Q: What does r2SCAN+D3(BJ) give for Bi10 Te3 in R-3m?
A: The unit-cell edge length a is 4.484 Å, the unit-cell edge length c is 78.77 Å, the ρ is 8.981 g/cm^3 and the mean nearest-neighbour distance is 3.080 Å.

Q: What does r²SCAN give for Ba2MgMoO6 in Fm-3m?
A: The unit-cell edge length a is 8.095 Å, the ρ is 6.147 g/cm^3 and the mean nearest-neighbour distance is 2.136 Å.
In experiments on it, a = 8.084 Å.

Q: What does r²SCAN give for In3 Sc1 Zr2 in Cmmm?
A: The unit-cell edge length a is 4.463 Å, the lattice parameter b is 13.42 Å, the unit-cell edge length c is 4.410 Å, the ρ is 7.187 g/cm^3, the mean nearest-neighbour distance is 3.137 Å and the minimum distance from Sc to its nearest neighbors is 3.137 Å.

Q: What does r²SCAN give for Al12 Fe1 Ru3 in Amm2 (biaxially strained by -0.75% in the (001) plane)?
A: The unit-cell edge length a is 6.421 Å, the lattice parameter b is 9.028 Å, the unit-cell edge length c is 9.133 Å, the ρ is 4.283 g/cm^3, the mean nearest-neighbour distance is 2.403 Å and the minimum distance from Al to its nearest neighbors is 2.347 Å.

Task: estimate the GGA-PBEsol result for C1 Ho2 N2 O2 in P-3m1 (at 20 gigapascals).
Answer: unit-cell edge length a 3.514 Å, unit-cell edge length c 7.853 Å, ρ 7.946 g/cm^3, mean nearest-neighbour distance 1.738 Å, minimum distance from N to its nearest neighbors 1.219 Å and longest N–X distance (X = first-shell neighbor) 1.219 Å

Q: What does r²SCAN give for Ti3GaC in Pm-3m?
A: The unit-cell edge length a is 4.146 Å, the ρ is 5.250 g/cm^3 and the mean nearest-neighbour distance is 2.245 Å.

Q: What does r²SCAN give for Al1 Au2 Ca2 Ga3 in Cm?
A: The unit-cell edge length a is 10.33 Å, the lattice parameter b is 4.465 Å, the unit-cell edge length c is 6.804 Å, the ρ is 7.519 g/cm^3, the mean nearest-neighbour distance is 2.730 Å and the β (conventional cell) is 90.40 °.

Task: estimate the r²SCAN result for Co2 Ir1 Si5 Ti1 in P3m1 (biaxially strained by +1% in the (0001) plane).
Answer: unit-cell edge length a 3.905 Å, unit-cell edge length c 9.610 Å, ρ 6.520 g/cm^3, mean nearest-neighbour distance 2.335 Å, minimum distance from Ti to its nearest neighbors 2.401 Å and longest Ti–X distance (X = first-shell neighbor) 2.758 Å

Q: What does r2SCAN+D3(BJ) give for HfSnSe4 in P-1 (P-1 order with 67% unlike pairs)?
A: The unit-cell edge length a is 3.824 Å, the lattice parameter b is 6.711 Å, the unit-cell edge length c is 6.558 Å, the ρ is 6.425 g/cm^3 and the mean nearest-neighbour distance is 2.656 Å.

Q: What does r²SCAN give for Cs4 O4 Pt1 in C2/m?
A: The unit-cell edge length a is 10.29 Å, the lattice parameter b is 6.713 Å, the unit-cell edge length c is 6.677 Å, the ρ is 5.974 g/cm^3, the mean nearest-neighbour distance is 2.392 Å and the β (conventional cell) is 107.6 °.

Task: estimate the GGA-PBEsol result for Co2 Fe4 Ni1 Pd1 in P4mm.
Answer: unit-cell edge length a 2.671 Å, unit-cell edge length c 12.92 Å, ρ 9.126 g/cm^3, mean nearest-neighbour distance 2.454 Å, minimum distance from Fe to its nearest neighbors 2.385 Å and longest Fe–X distance (X = first-shell neighbor) 3.012 Å

Q: What does GGA-PBEsol give for Ta2O5 in Pmmn (+1% uniaxial strain along [100])?
A: The unit-cell edge length a is 3.884 Å, the lattice parameter b is 12.95 Å, the unit-cell edge length c is 3.864 Å, the ρ is 7.552 g/cm^3, the mean nearest-neighbour distance is 1.936 Å and the minimum distance from Ta to its nearest neighbors is 1.903 Å.
When unstrained Ta2O5 (phase not stated) is measured, the density is 8.24 g/cm³.

Task: estimate the HSE result for Cd5 S2 Te4 Zn1 in Cm (biaxially strained by +3% in the (001) plane).
Answer: unit-cell edge length a 23.57 Å, lattice parameter b 4.565 Å, unit-cell edge length c 7.579 Å, ρ 5.227 g/cm^3, mean nearest-neighbour distance 2.647 Å and minimum distance from Zn to its nearest neighbors 2.391 Å

Q: What does GGA-PBEsol give for Cu1 Ga4 Mn1 Se8 in R3m (biaxially strained by +1.5% in the (0001) plane)?
A: The unit-cell edge length a is 7.588 Å, the unit-cell edge length c is 18.01 Å, the ρ is 5.710 g/cm^3, the mean nearest-neighbour distance is 2.462 Å, the minimum distance from Se to its nearest neighbors is 2.383 Å and the longest Se–X distance (X = first-shell neighbor) is 2.656 Å.

Task: estimate the GGA-PBEsol result for Co1 Cu2 Ni2 in P-3m1.
Answer: unit-cell edge length a 2.474 Å, unit-cell edge length c 10.18 Å, ρ 9.333 g/cm^3 and mean nearest-neighbour distance 2.453 Å

Q: What does r²SCAN give for Ag1 In4 Ni2 in R-3m?
A: The unit-cell edge length a is 4.215 Å, the unit-cell edge length c is 27.16 Å, the ρ is 8.157 g/cm^3 and the mean nearest-neighbour distance is 2.640 Å.

Task: estimate the r²SCAN result for Mn3NbZn8 in P3m1.
Answer: unit-cell edge length a 4.985 Å, unit-cell edge length c 8.133 Å, ρ 7.406 g/cm^3, mean nearest-neighbour distance 2.586 Å, minimum distance from Mn to its nearest neighbors 2.834 Å and longest Mn–X distance (X = first-shell neighbor) 3.118 Å

Q: What does r²SCAN give for Al1 Cu1 V1 in P4/nmm?
A: The unit-cell edge length a is 3.068 Å, the unit-cell edge length c is 8.435 Å, the ρ is 5.918 g/cm^3, the mean nearest-neighbour distance is 2.508 Å, the minimum distance from Al to its nearest neighbors is 2.543 Å and the longest Al–X distance (X = first-shell neighbor) is 3.068 Å.

Task: estimate the r²SCAN result for Au8Zn2Ga in C2/m (remark: doubtful: the k-mesh, or the interpolation on it, may be too coarse).
Answer: unit-cell edge length a 14.69 Å, lattice parameter b 4.036 Å and unit-cell edge length c 6.511 Å

Task: estimate the GGA-PBEsol result for Cd4 Hg1 S4 Te1 in Imm2.
Answer: unit-cell edge length a 4.249 Å, lattice parameter b 4.249 Å, unit-cell edge length c 29.53 Å, ρ 5.644 g/cm^3 and mean nearest-neighbour distance 2.565 Å

Task: estimate the r²SCAN result for Ti2W2Co2NiPt in Cmmm (-0.5% biaxial strain in the (001) plane).
Answer: unit-cell edge length a 7.304 Å, lattice parameter b 7.514 Å, unit-cell edge length c 3.919 Å, ρ 12.90 g/cm^3, mean nearest-neighbour distance 2.571 Å and minimum distance from Pt to its nearest neighbors 2.620 Å

Q: What does HSE give for Al5 As3 P2 in I-4m2 (at 2 gigapascals)?
A: The unit-cell edge length a is 3.925 Å, the unit-cell edge length c is 27.73 Å, the ρ is 3.277 g/cm^3, the mean nearest-neighbour distance is 2.398 Å, the minimum distance from Al to its nearest neighbors is 2.369 Å and the longest Al–X distance (X = first-shell neighbor) is 2.426 Å.

Q: What does HSE give for gamma-TaNO (biaxially strained by -1.6% in the (100) plane)?
A: The unit-cell edge length a is 13.19 Å, the lattice parameter b is 3.792 Å, the unit-cell edge length c is 6.599 Å, the ρ is 8.856 g/cm^3, the mean nearest-neighbour distance is 1.931 Å and the minimum distance from O to its nearest neighbors is 1.890 Å.
As measured, TaNO (C2/m) has a = 12.931, b = 3.874, c = 6.698 Å (powder X-ray diffraction, on the paper's own axes).

Task: estimate the r²SCAN result for Mo3Te4 in R-3.
Answer: unit-cell edge length a 10.38 Å, unit-cell edge length c 11.90 Å, ρ 7.159 g/cm^3, mean nearest-neighbour distance 2.714 Å, minimum distance from Te to its nearest neighbors 2.741 Å and longest Te–X distance (X = first-shell neighbor) 2.894 Å
Measurements on Mo3Te4 (R-3) find a = 10.2, c = 11.65 Å.

Q: What does r2SCAN+D3(BJ) give for C12H14Ru in P212121?
A: The unit-cell edge length a is 5.847 Å, the lattice parameter b is 7.880 Å, the unit-cell edge length c is 19.67 Å, the ρ is 1.901 g/cm^3, the mean nearest-neighbour distance is 1.125 Å and the minimum distance from H to its nearest neighbors is 1.081 Å.
As measured, C12H14Ru (P212121) has a = 5.953, b = 7.958, c = 19.791 Å (100 K, diffraction, on the paper's own axes).

Q: What does r²SCAN give for Ni5 Pd5 Ta2 in Pmmm (uniaxially strained by -3% along [010])?
A: The unit-cell edge length a is 3.765 Å, the lattice parameter b is 3.733 Å, the unit-cell edge length c is 11.43 Å, the ρ is 12.27 g/cm^3, the mean nearest-neighbour distance is 2.624 Å and the minimum distance from Ta to its nearest neighbors is 2.581 Å.

Task: estimate the r²SCAN result for In3 Mg2 Mn1 S8 in R-3m (at 1.5 gigapascals).
Answer: unit-cell edge length a 7.535 Å, unit-cell edge length c 18.20 Å, ρ 3.923 g/cm^3, mean nearest-neighbour distance 2.470 Å, minimum distance from S to its nearest neighbors 2.417 Å and longest S–X distance (X = first-shell neighbor) 2.610 Å

Q: What does r²SCAN give for CaIrPb2 in Cmcm (+2% biaxial strain in the (001) plane)?
A: The unit-cell edge length a is 4.471 Å, the lattice parameter b is 11.28 Å, the unit-cell edge length c is 7.794 Å, the ρ is 10.93 g/cm^3, the mean nearest-neighbour distance is 2.913 Å and the minimum distance from Ir to its nearest neighbors is 2.839 Å.

Q: What does GGA-PBEsol give for As3 Cd2 P1 Pb1 Sn1 in P1 (biaxially strained by +1% in the (001) plane)?
A: The unit-cell edge length a is 6.129 Å, the lattice parameter b is 6.170 Å, the unit-cell edge length c is 7.367 Å, the ρ is 5.935 g/cm^3, the mean nearest-neighbour distance is 2.590 Å and the minimum distance from Sn to its nearest neighbors is 2.541 Å.

Task: estimate the r²SCAN result for TiO2(B) in C2/m (+0.5% uniaxial strain along [100]).
Answer: unit-cell edge length a 12.27 Å, lattice parameter b 3.737 Å, unit-cell edge length c 6.555 Å, ρ 3.692 g/cm^3, mean nearest-neighbour distance 1.856 Å and minimum distance from O to its nearest neighbors 1.770 Å
In experiments on TiO2 (C2/m), a = 12.179, b = 3.741, c = 6.525 Å (powder, diffraction, on the paper's own axes). In experiments on unstrained TiO2 (TiO2(B), monoclinic, C2/m), the density is 3.73 g/cm³.

Task: estimate the r²SCAN result for Hf4Mn2Ir4NiPtAl4 in I-42m.
Answer: unit-cell edge length a 6.183 Å, unit-cell edge length c 12.56 Å, ρ 13.52 g/cm^3 and mean nearest-neighbour distance 2.668 Å

Q: What does HSE give for Mg3 O8 Si2 Sn1 in C2/m?
A: The unit-cell edge length a is 11.78 Å, the lattice parameter b is 5.826 Å, the unit-cell edge length c is 4.952 Å, the ρ is 3.687 g/cm^3, the mean nearest-neighbour distance is 1.779 Å and the β (conventional cell) is 95.16 °.